{"formula": "Na₂AsPS₄", "sg": "No. 1", "xc": "r²SCAN", "volume [Å³/atom]": 23.4}
{"formula": "Be2Cd2ZnHgS6", "sg": "Cm", "xc": "PET-OMAD-S (machine-learned potential)", "volume [Å³/atom]": 20.1}
{"formula": "Hf₄N₄AtBr₃", "sg": "No. 42", "xc": "HSE06+D3(BJ)", "volume [Å³/atom]": 21.6}
{"formula": "tau-MnAl", "sg": "No. 123", "xc": "BEEF-vdW", "volume [Å³/atom]": 13.3}
{"formula": "PtNi₅", "sg": "No. 123", "xc": "GGA-PBEsol", "volume [Å³/atom]": 11.3}
{"formula": "PdNi₂Ge₄", "sg": "No. 166", "xc": "GGA-PBEsol", "volume [Å³/atom]": 15.0}
{"formula": "Li₂SiS₃", "sg": "No. 36", "xc": "r²SCAN", "volume [Å³/atom]": 19.6}
{"formula": "GdGa₃O₆", "sg": "No. 146", "case": "[0001] axis strained uniaxially by +2.4%", "xc": "GGA-PBEsol", "volume [Å³/atom]": 10.9}
{"formula": "Y₂SiS", "sg": "No. 123", "xc": "HSE", "volume [Å³/atom]": 23.0}
{"formula": "ordered Mg₀.₄Zn₀.₆S₀.₆Te₀.₄", "sg": "No. 160", "case": "[1-100] axis strained uniaxially by +1%", "xc": "AM05", "volume [Å³/atom]": 24.8}
{"formula": "SrPt₂SiAl", "sg": "No. 119", "xc": "GGA-PBEsol", "volume [Å³/atom]": 19.0}
{"formula": "FrYSe2", "sg": "R-3m", "xc": "PET-MAD-S 1.6+D3(BJ) (machine-learned potential)", "volume [Å³/atom]": 33.3}
{"formula": "GeSb₃", "sg": "No. 166", "xc": "r²SCAN", "volume [Å³/atom]": 28.9}
{"formula": "TaVCu₆Zn₄", "sg": "No. 139", "case": "P = 5 GPa", "xc": "GGA-PBEsol", "volume [Å³/atom]": 12.3}
{"formula": "BaY₂O₄", "sg": "No. 227", "xc": "SevenNet-l3i5 (machine-learned potential)", "volume [Å³/atom]": 18.2}
{"formula": "Hf₂WN", "sg": "No. 71", "xc": "SevenNet-l3i5 (machine-learned potential)", "volume [Å³/atom]": 15.8}
{"formula": "ordered In₀.₈Ga₀.₂P₀.₈Sb₀.₂", "sg": "No. 160", "xc": "r²SCAN", "volume [Å³/atom]": 26.4}
{"formula": "3R-WS₂", "sg": "No. 160", "case": "[11-20] axis strained uniaxially by +0.5%", "experiment": "unstrained WS2 (R3m): volume 17.74 Å³/atom (diffraction)", "xc": "PET-OMat-S+D3(BJ) (machine-learned potential)", "volume [Å³/atom]": 17.7}
{"formula": "L12 Pt3Ag", "sg": "Pm-3m", "experiment": "volume 14.83 Å³/atom (diffraction)", "xc": "AM05", "volume [Å³/atom]": 15.2}
{"formula": "Ca₃VO₄", "sg": "No. 65", "xc": "PET-OMat-S (machine-learned potential)", "remark": "not the ground state", "volume [Å³/atom]": 13.2}
{"formula": "CsSbSTe", "sg": "R3m", "xc": "GAM", "volume [Å³/atom]": 36.6}
{"formula": "LaMn2AlGaSi", "sg": "P4mm", "xc": "MS-PBEl", "remark": "doubtful: it relaxed to a cell whose proportions differ from the given one's by over 8%", "volume [Å³/atom]": 19.3}
{"formula": "Rb₂Cu₂HfS₄", "sg": "No. 21", "case": "[001] axis strained uniaxially by +1.5%", "xc": "r2SCAN-L", "volume [Å³/atom]": 24.3}
{"formula": "MnRu₂Bi", "sg": "No. 71", "xc": "HSE12s", "volume [Å³/atom]": 15.8}
{"formula": "YSn₃Sb₄", "sg": "No. 221", "xc": "AM05", "volume [Å³/atom]": 29.3}
{"formula": "Hf₄RhIn", "sg": "No. 123", "xc": "GGA-PBEsol", "volume [Å³/atom]": 19.9}
{"formula": "ordered La₃PSe₀.₅S₁.₅", "sg": "No. 5", "xc": "r2SCAN+D4", "volume [Å³/atom]": 26.6}
{"formula": "ordered Mg₀.₂₅Zn₀.₇₅ZrBi", "sg": "No. 107", "xc": "r²SCAN", "volume [Å³/atom]": 23.2}
{"formula": "MgYZnGa", "sg": "F-43m", "xc": "PET-MAD-S 1.6 (machine-learned potential)", "volume [Å³/atom]": 20.0}
{"formula": "ordered InSe₀.₅S₀.₅", "sg": "No. 160", "xc": "MACE-MPA-0 (machine-learned potential)", "volume [Å³/atom]": 26.1}
{"formula": "Cu₂HgSnTe₂Se₂", "sg": "No. 42", "xc": "r²SCAN", "volume [Å³/atom]": 27.4}
{"formula": "Bi2S2Te", "sg": "C2/m", "xc": "rVV10", "volume [Å³/atom]": 29.8}